{"formula": "monoclinic Sn7S2Se2Te3", "sg": "C2/m, #12", "xc": "MS1", "remark": "doubtful: it includes the strain energy of another functional's geometry", "energy of formation [eV/atom]": -0.3}
{"formula": "rhombohedral vanadium(IV) sulfide", "sg": "R3m, #160", "case": "under uniaxial strain of -2.4% in the [1-100] direction", "xc": "SCAN+rVV10", "net moment [μB/atom]": 0.3}
{"formula": "rhombohedral Sb2Se2Te", "sg": "R-3m, #166", "case": "1.5 GPa", "xc": "r2SCAN+D3(BJ)", "calculated smallest direct gap [eV]": 0.422}
{"formula": "rhombohedral Ba2CdTeO6", "sg": "R-3, #148", "case": "(0001)-plane biaxial strain: +3.6%", "xc": "DD-RSH-CAM", "calculated smallest direct gap [eV]": 3.936, "measured": "unstrained Ba2CdTeO6 (I4/m): band gap = 3.3 eV (powder, diffuse reflectance)"}
{"formula": "hexagonal AuCuIn2O4", "sg": "P-6m2, #187", "case": "4 GPa", "xc": "HSE06 hybrid DFT", "volume [Å³/atom]": 14}
{"formula": "monoclinic KRbLi2ZrTe4", "sg": "P2, #3", "xc": "r2SCAN meta-GGA", "lowest optical phonon at the zone centre (negative if imaginary) [cm⁻¹]": 30.35}
{"formula": "BaSr2Mg", "sg": "Fm-3m", "xc": "DFT (PBEsol)", "lowest optical phonon at the zone centre (negative if imaginary) [cm⁻¹]": 80.32, "electrons' mean free path at 300 K [nm]": 6.266}
{"formula": "beta-MoGe2", "sg": "I4/mmm", "case": "+1.6% uniaxial strain along [001]", "xc": "r2SCAN meta-GGA", "lattice constant a [Å]": 3.309, "lattice constant c [Å]": 8.321, "density [g/cm³]": 8.790, "mean distance to the nearest neighbour [Å]": 2.685, "shortest distance from Ge to its first shell of neighbours [Å]": 2.679, "longest distance from Ge to its first shell of neighbours [Å]": 2.821, "measured": "unstrained MoGe2 (β, I4/mmm): a = 3.313, c = 8.195 Å (X-ray diffraction); unstrained MoGe2 (β, MoSi2 type, I4/mmm): density = 8.91 g/cm³ (calculated from X-ray cell)"}
{"formula": "tetragonal MnCoZn4", "sg": "P4/mmm, #123", "xc": "SevenNet-l3i5 (machine-learned potential)", "remark": "doubtful: it relaxed to a cell whose proportions differ from the given one's by over 8%", "volume [Å³/atom]": 14}
{"formula": "orthorhombic ordered AuTe0.5S0.5", "sg": "Cmc2_1, #36", "xc": "DFT (PBEsol)", "lowest optical phonon at the zone centre (negative if imaginary) [cm⁻¹]": 22.95}
{"formula": "SrMg2As2", "sg": "I4/mmm", "xc": "PBEsol+D3", "remark": "doubtful: it includes the strain energy of another functional's geometry", "energy of formation [eV/atom]": -0.9}
{"formula": "monoclinic Zr6InGa2N3", "sg": "C2/m, #12", "xc": "r2SCAN meta-GGA", "density of states within about 0.4 eV of the Fermi level [states/eV per atom]": 0.382}
{"formula": "monoclinic InAlSe3", "sg": "C2/m, #12", "xc": "HSE06+D3(BJ)", "lowest optical phonon at the zone centre (negative if imaginary) [cm⁻¹]": 40.63}
{"formula": "hexagonal W4NiGaC2", "sg": "P-6m2, #187", "xc": "MACE-MPA-0 (machine-learned potential)", "shear modulus (Hill average) [GPa]": 83.95, "Young's modulus (Hill average) [GPa]": 227.2, "elastic constant C11 [GPa]": 357.1, "elastic constant C12 [GPa]": 190.9, "elastic constant C13 [GPa]": 224.5, "elastic constant C33 [GPa]": 328.2}
{"formula": "orthorhombic ordered Cd0.25Zn0.75O", "sg": "Amm2, #38", "xc": "r2SCAN meta-GGA", "lowest optical phonon at the zone centre (negative if imaginary) [cm⁻¹]": 37.60, "mean lattice thermal conductivity at 300 K [W/(m K)]": 7.648, "mean lattice thermal conductivity at 300 K with a single isotope of each element [W/(m K)]": 7.883}
{"formula": "tetragonal Fr2CuCl5", "sg": "P4/mmm, #123", "xc": "HSE06 hybrid DFT", "bulk modulus [GPa]": 11}
{"formula": "tetragonal Zr2PdGa", "sg": "P4/mmm, #123", "xc": "DFT (PBEsol)", "lowest optical phonon at the zone centre (negative if imaginary) [cm⁻¹]": 102.5, "resistivity from phonons at 300 K (in the basal plane) [μΩ cm]": 21.39, "resistivity from phonons at 300 K (along c) [μΩ cm]": 34.99, "electron-phonon coupling constant λ": 0.373, "electrons' mean free path at 300 K [nm]": 6.472}
{"formula": "tetragonal CaY2Zn2Au", "sg": "I4mm, #107", "xc": "r2SCAN meta-GGA", "remark": "without LO-TO splitting", "top optical phonon [cm-1]": 200}
{"formula": "Hf2SSe3", "sg": "P-3m1", "xc": "r2SCAN+rVV10", "lowest optical phonon at the zone centre (negative if imaginary) [cm⁻¹]": 58.11}
{"formula": "rhombohedral TiNb3S8", "sg": "R3m, #160", "xc": "rVV10", "energy of formation [eV/atom]": -1.2}
{"formula": "rhombohedral BaSrAsI", "sg": "R3m, #160", "xc": "HISS", "remark": "doubtful", "hole mass (harmonic mean over directions) [m_e]": 0.841}
{"formula": "monoclinic HfTeSe", "sg": "C2/m, #12", "case": "2 GPa", "xc": "r2SCAN+rVV10", "density of states within about 0.2 eV of the Fermi level [states/eV per atom]": 0.075}
{"formula": "Ga5PAs4", "sg": "I-4m2", "xc": "PET-MAD-S 1.6 (machine-learned potential)", "energy of formation [eV/atom]": -0.5}
{"formula": "B2 W0.5Mo0.5", "xc": "r2SCAN meta-GGA", "energy of formation [eV/atom]": 0.0}